First-principles data

compound & symmetry & system & measured & functional & remark & result \\
\hline
orthorhombic CoFe$_{4}$ & Fmmm, orthorhombic & - & - & DFT-PBEsol & - & V/N 10.9 Å³ per atom \\
marcasite-type RuSb$_{2}$ & - & +0.75% biaxial strain parallel to (100) & - & DFT-PBE & without LO-TO splitting & highest-frequency Γ mode without LO–TO splitting 230 cm⁻¹ \\
ScGaAl2N4 & Pm & +1.6% biaxial strain in the (001) plane, other dimensions held & - & PET-MAD-S 1.6 (machine-learned potential) & - & energy difference ΔE with respect to the unstrained lattice 7.551 meV atom⁻¹; average in-plane stress (tensile positive) 6.327 GPa \\
cubic ordered In$_{0.75}$Ga$_{0.25}$P & I$\bar{4}$3m, cubic & - & - & DFT-PBE & - & V/N 20.7 Å³ per atom \\
orthorhombic CoSe & Cmcm, orthorhombic & - & CoSe (P63/mmc): volume = 15.12 Å³/atom (diffraction) & MACE-MPA-0 (machine-learned potential) & - & V/N 15.0 Å³ per atom \\
MoS$_{2}$ & - & isolated sheet, uniaxial ΔL/L$_{0}$ = +0.8% along the in-plane direction orthogonal to a shortest lattice vector & - & DFT (LDA) & - & valence band maximum below the vacuum level 6.11 eV \\
rhombohedral Fe$_{2}$CoMn & R3m, rhombohedral & - & - & DFT-r2SCAN & - & density of electronic states g(E) within roughly 0.2 eV on either side of the Fermi level 0.696 states/eV per atom; Fermi velocity averaged over the Fermi surface 3.498 10⁵ m/s; degree of spin polarisation around E$_{F}$ -30.84 %; highest spin magnetic moment among all atomic sites 2.883 μB \\
fcc Ni & - & - & saturation moment per atom = 0.606 μB (fcc, 0 K) & DFT-PBE & - & net magnetic moment μ 0.62 μ_B/atom \\
orthorhombic Sr$_{3}$P$_{4}$ & Fdd2, orthorhombic & +3% [001] uniaxial strain & unstrained Sr3P4 (Fdd2): volume = 25.90 Å³/atom (diffraction) & DFT-PBEsol & - & V/N 25.6 Å³ per atom \\
monoclinic ordered AlP$_{0.8}$As$_{0.2}$ & Cm, monoclinic & - & - & GFN1-xTB (tight binding) & - & Hill-averaged shear modulus G$_{H}$ 36.50 GPa; VRH-averaged elastic modulus E 93.17 GPa; Poisson's ratio from the Hill-averaged bulk and shear moduli 0.276; hardness (Vickers, empirical estimate) 5.511 GPa; polycrystalline longitudinal elastic wave velocity v$_{l}$ 6.762 km/s; S-wave velocity of the polycrystalline material 3.759 km/s \\
B8NAs4Sb3 & P3m1 & - & - & DFT-PBEsol & - & V/N 14.4 Å³ per atom \\
hexagonal BN & - & applied [1$\bar{1}$00]–[11$\bar{2}$0] shear of +1.8% & BN (hexagonal (h-BN), P63/mmc): smallest direct gap = 6.4 eV (film, 300 K, photocurrent spectroscopy) & MS2 & - & calculated direct band gap 3.985 eV \\
hexagonal ordered Sb$_{0.5}$P$_{1.5}$In & P$\bar{6}$m2, hexagonal & at the lattice parameters of SbIn$_{2}$As$_{3}$ & - & PBE+D3 & doubtful & density of electronic states g(E) within roughly 0.2 eV on either side of the Fermi level 0.476 states/eV per atom \\
tetragonal ordered Cd$_{0.5}$Zn$_{0.5}$O & P$\bar{4}$m2, tetragonal & applied [110]–[001] shear of +3% & - & PET-OMAD-S (machine-learned potential) & without LO-TO splitting & highest-frequency Γ mode without LO–TO splitting 488 cm⁻¹ \\
monoclinic ordered Ga$_{0.75}$Al$_{0.25}$P$_{0.5}$As$_{0.5}$ & Cm, monoclinic & - & - & DFT-r2SCAN & doubtful: it includes the strain energy of another functional's geometry & formation enthalpy -0.53 eV atom⁻¹ \\
tetragonal Li$_{2}$La$_{2}$Ti$_{3}$O$_{10}$ & I4/mmm, tetragonal & +0.75% biaxial strain parallel to (110) & - & PET-OMat-S+D3(BJ) (machine-learned potential) & - & V/N 11.5 Å³ per atom \\
BiInGa2O6 & P-3m1 & - & - & DFT-PBEsol & - & formation enthalpy -1.66 eV atom⁻¹ \\
orthorhombic ZrNiSi & Pnma, orthorhombic & - & - & DFT-PBE & - & net magnetic moment μ 0.00 μ_B/atom \\
Co2PtNi2 & R-3m & +1.6% biaxial strain in the (0001) plane & - & EAM (force field) & - & energy difference ΔE with respect to the unstrained lattice 5.726 meV atom⁻¹; average in-plane stress (tensile positive) 4.629 GPa \\
trigonal Au$_{4}$Ag$_{5}$Sn$_{3}$ & P3m1, trigonal & +1.2% biaxial strain parallel to (0001) & - & DFT-PBEsol & - & V/N 18.8 Å³ per atom \\
orthorhombic BiScO$_{3}$ & Pnma, orthorhombic & -1.5% [100] uniaxial strain & - & DFT-PBEsol & - & first-shell Sc bond distance (max.) 2.116 Å; average Poisson strain 0.495 % \\
NiSb2 & Pnnm & -0.8% biaxial strain in the (010) plane & - & DFT-r2SCAN & - & first-shell Sb bond distance (max.) 2.878 Å; out-of-plane strain ε$_{⊥}$ for the (010) orientation 0.399 % \\
trigonal MgCd$_{2}$PAs & P3m1, trigonal & - & - & SCAN & - & V/N 21.2 Å³ per atom \\
trigonal CdHgZnSe$_{3}$ & P3m1, trigonal & - & - & PBEsol+D3 & - & calculated band gap 0.00 eV \\
tetragonal ordered W$_{0.75}$Mo$_{0.25}$O$_{3}$ & P4/mmm, tetragonal & applied [100]–[001] shear of +1.12% & - & DFT-PBEsol & doubtful: the gap is so narrow that the bands may be inverted & electron band mass 0.21 m₀ \\
rhombohedral ordered In$_{0.5}$Ga$_{0.5}$P & R3m, rhombohedral & at the lattice parameters of InGaAs$_{2}$ & unstrained In0.5Ga0.5P (CuPt-ordered, R3m): band gap = 1.85 eV (298 K, ordered alloy, smallest gap observed) & PBE+D3(BJ) & - & calculated direct band gap 0.172 eV \\
Mg2HfGeO6 & R3 & +0.75% biaxial strain in the (0001) plane & - & HSE06@PBE & - & calculated band gap 5.31 eV \\
zinc-blende AlP & F$\bar{4}$3m, cubic & -1.6% biaxial strain parallel to (001) & unstrained AlP (cubic, F-43m): band gap = 2.42 eV & DFT-HSE06 & - & calculated band gap 2.22 eV \\
rhombohedral ordered HgS$_{0.5}$Te$_{0.5}$ & R3m, rhombohedral & +1.5% [11$\bar{2}$0] uniaxial strain & - & SevenNet-0 (machine-learned potential) & - & energy difference ΔE with respect to the unstrained lattice 0.437 meV atom⁻¹; uniaxial stress (+ tensile, − compressive) 0.287 GPa \\
tetragonal ordered InP$_{0.5}$As$_{0.5}$ & I$\bar{4}$2d, tetragonal & ε$_{biax}$ = +2.4% in the (100) plane, all other strains zero & - & PET-MAD-S 1.6+D3(BJ) (machine-learned potential) & - & energy difference ΔE with respect to the unstrained lattice 12.34 meV atom⁻¹; average in-plane stress (tensile positive) 2.953 GPa \\
HfS$_{2}$ & - & isolated sheet, in-plane ε$_{xx}$ = ε$_{yy}$ = +1.5% & - & DFT-PBE & - & electron band mass 0.47 m₀ \\
hexagonal VMoN$_{2}$ & P$\bar{6}$m2, hexagonal & at the lattice parameters of NbMoN$_{2}$ & - & DFT-PBE & - & density of electronic states g(E) within roughly 0.2 eV on either side of the Fermi level 0.476 states/eV per atom; Fermi velocity averaged over the Fermi surface 3.205 10⁵ m/s \\